Task: estimate the optB88-vdW result for coloradoite (mercuric telluride).
Answer: bulk modulus 36 GPa
Measurements on it find a bulk modulus of 44 GPa (cubic ZnS type, mean cation polyhedral modulus, equals crystal's by symmetry).

Q: What does B3LYP give for NaMnF3 (Pnma)?
A: The bulk modulus is 63 GPa.

Task: estimate the PBE result for SmAlO3 (Pnma).
Answer: bulk modulus 179 GPa
Experimentally, it has a bulk modulus of 198 GPa (orthorhombic perovskite, Brillouin scattering).

Task: estimate the HSE06 result for L12 CoPt₃.
Answer: bulk modulus 228 GPa